Simulation summary

At the HSE06 level, NaAgO2 [C2/m, no. 12] shows a V/N of 13.2 Å³ per atom.

According to PBEsol+DMFT, TiAgGa2 [P4/mmm] (on the lattice of ZrAgGa2) has a computed electronic band gap of 0.00 eV.

At the PBEsol level, Li2SrSnTe2Se2 [Fmm2] shows a lattice parameter a of 9.872 Å, a cell length b of 10.63 Å, a lattice parameter c of 8.303 Å, a calculated density of 4.826 g cm⁻³ and a mean NN distance of 2.715 Å.

According to rVV10, SnZr3STe7 [P3m1, no. 156] (-3.6% biaxial strain in the (0001) plane, other dimensions held) has a lowest zone-center optical phonon frequency (negative if imaginary) of 15.65 cm⁻¹.

At the HSE06 level, Ni4AlGe3 [Im-3m, no. 229] shows a V/N of 12.2 Å³ per atom.

At the vdW-DF-C09 level, Re2CoSn3 [Cmmm, no. 65] shows a density of states within about 0.4 eV of the Fermi energy of 0.960 states/eV per atom.

According to LDA, Pb3CdS4 [R-3m, no. 166] has an enthalpy of formation of -0.69 eV per atom.

According to r2SCAN, HfZrN [P3m1, no. 156] has a density of states within about 0.2 eV of the Fermi energy of 0.791 states/eV per atom, an avg. Fermi velocity v_F of 2.944 10⁵ m/s, a free-carrier plasma energy averaged over all directions of 3.974 eV, an unscreened plasma energy in the basal plane of 3.890 eV, a Drude plasma frequency for light polarized along c of 4.137 eV and a mean ρ_0 × λ over crystal directions of 11.38 10⁻¹⁶ Ω m².

At the r2SCAN level, Mg3CuAg2 [P4/mmm, no. 123] (on the lattice of Mg3AuAg2) shows a ρ_ab (phonon-limited, 300 K) of 4.698 μΩ-cm, a phonon-induced electrical resistivity in the c direction at 300 K of 5.105 μΩ-cm, a λ of 0.283 and an electronic MFP λ_e (T = 300 K) of 20.59 nm.

According to PBEsol, ScHfTaO6 [P4_2nm, no. 102] (+4.5% uniaxial strain along [100], other dimensions held) has a lowest zone-center optical phonon frequency (negative if imaginary) of 54.22 cm⁻¹, a ⟨ε_∞⟩ of 5.121 and a directionally averaged long-wavelength refractive index of 2.263.

At the LDA level, Pd3In [Pm-3m, no. 221] (+2% uniaxial strain along [001]) shows a V/N of 15.2 Å³ per atom.

According to HSE06+D3(BJ), La2Se2S [R-3m, no. 166] has a computed electronic band gap of 2.54 eV.

According to r2SCAN, AuCu3Zn4 [P4/mmm, no. 123] (+3% shear strain between [100] and [001]) has a density of states within about 0.2 eV of the Fermi energy of 0.242 states/eV per atom, a strain energy of 3.371 meV per atom and a tangential stress of 2.599 GPa.

According to r2SCAN+SOC, B20 cobalt monosilicide [P2_13, no. 198] has a computed electronic band gap of 0.00 eV.

At the PBEsol level, Rb2MgGeTe4 [I-42m, no. 121] shows a lowest zone-center optical phonon frequency (negative if imaginary) of 44.03 cm⁻¹.

According to MACE-MPA-0 (machine-learned potential), K2HgSiS3Se [Cm, no. 8] (remark: without LO-TO splitting) has a maximum zone-center phonon frequency (no LO-TO splitting) of 470 cm⁻¹.

At the r2SCAN+D3(BJ) level, Hg2BrI [P4_2cm, no. 101] shows a V/N of 32.9 Å³ per atom.

At the SOGGA level, HfV2O [Cmmm, no. 65] shows a density of states within about 0.2 eV of the Fermi energy of 1.057 states/eV per atom, an avg. Fermi velocity v_F of 2.096 10⁵ m/s, a spin polarization ratio near the Fermi energy of 4.45 % and a maximum atom-resolved spin moment of 0.205 μ_B.

According to r2SCAN-L, AlInGa4P2Sb4 [Cm, no. 8] (remark: doubtful: it includes the strain energy of another functional's geometry) has an E_mix (ref. InGa2PSb2 and AlGa2PSb2, both P3m1) of 1.469 meV per atom.

At the PBEsol level, La2GdAl3Te6 [P1, no. 1] shows a longitudinal sound velocity v_l (polycrystalline) of 3.995 km s⁻¹, a transverse sound velocity v_t of the polycrystalline aggregate of 2.361 km s⁻¹ and a θ_D from the mean sound velocity of 258.4 K.

At the MACE-MPA-0 (machine-learned potential) level, Cu2ZnSiS2Se2 [C2, no. 5] (remark: without LO-TO splitting) shows a maximum zone-center phonon frequency (no LO-TO splitting) of 435 cm⁻¹.

According to HSEsol, Cd3Al3Sb3SO2 [Cm, no. 8] has a V/N of 23.3 Å³ per atom.

According to PBEsol, Cs3ScF6 [I4/m] has an enthalpy of formation of -3.31 eV per atom.

According to LAK, PdPtSe2 [Pmmm, no. 47] has a density of states within about 0.2 eV of the Fermi energy of 0.096 states/eV per atom.

According to HSE06, Ag3AuSe2 [R32, no. 155] (+2% uniaxial strain along [11-20]) has a computed minimum vertical band gap of 1.180 eV, a strain energy of 0.750 meV per atom and a stress along the uniaxial loading direction (positive for tension) of 0.549 GPa. Measurements on unstrained Ag3AuSe2 (I4132) find a band gap of 0.9 eV (powder, diffuse reflectance).

At the r2SCAN+D3(BJ)-ATM level, Ga2O3 [R3m] shows a V/N of 10.1 Å³ per atom. When Ga2O3 (C2/m) is measured, the volume is 10.44 Å³/atom (273 K, diffraction).

According to HSE06, Heusler TiFe2Si (remark: without LO-TO splitting) has a maximum zone-center phonon frequency (no LO-TO splitting) of 352 cm⁻¹.

At the r2SCAN level, In2Ga5P7 [R3m, no. 160] shows a conduction-band effective mass of 0.19 m_0.

According to PBEsol, Ca2Cu2BiAs [P-6m2, no. 187] (remark: without LO-TO splitting) has a maximum zone-center phonon frequency (no LO-TO splitting) of 224 cm⁻¹.

According to MS-PBEl, Si6SnC2Ge3 [Fmm2, no. 42] has a conduction-band effective mass of 0.21 m_0.

According to r2SCAN, Cd2ThS4 [Cmmm, no. 65] (remark: doubtful) has a ⟨ε_∞⟩ of 6.837 and a directionally averaged long-wavelength refractive index of 2.615.

According to PBEsol, GaAl2N3 [Immm, no. 71] (at 4 GPa) has a lowest zone-center optical phonon frequency (negative if imaginary) of 199.6 cm⁻¹, an average κ_L at 300 K of 29.30 W/(m·K) and a Tr(κ_L)/3 at 300 K with zero isotopic mass variance of 29.52 W/(m·K).